* CoCu2O2S2Sr2 [I4/mmm]: HSEsol enthalpy of formation -1.65 eV per atom
* brizziite (NaO3Sb): AFQMC on the volume (with the RPA's size correction) V_AFQMC 12.94 Å^3/atom, relative AFQMC correction to the equilibrium volume -0.2 %, bulk modulus K calculated with AFQMC 75 GPa; vs expt.: volume 12.92 Å³/atom (diffraction)
* Fe2LiO12RbSi4 [C2]: r2SCAN+U volumetric mass density 3.73 g/cc, energy above the convex hull of competing phases 81 meV/atom
* Hf3LaN4 [P63/mmc], (10-10)-oriented surface: r2SCAN meta-GGA E_vac − E_F 2.69 eV
* Fe4Al3 [I4/mmm], (001) surface: r2SCAN meta-GGA surface energy γ 1.33 J/m²
* hexagonal TeZn [P63mc]: r2SCAN+rVV10 calculated electronic band gap 1.85 eV; vs expt.: TeZn (P63mc): band gap 2.3 eV (nanostructure, micro-photoluminescence of single nanowires at room temperature)
* Nb4Si5V2 [Ibam]: r2SCAN meta-GGA enthalpy of formation -0.68 eV per atom
* CuP2S6V [P1]: HSE06 hybrid DFT calculated electronic band gap 1.91 eV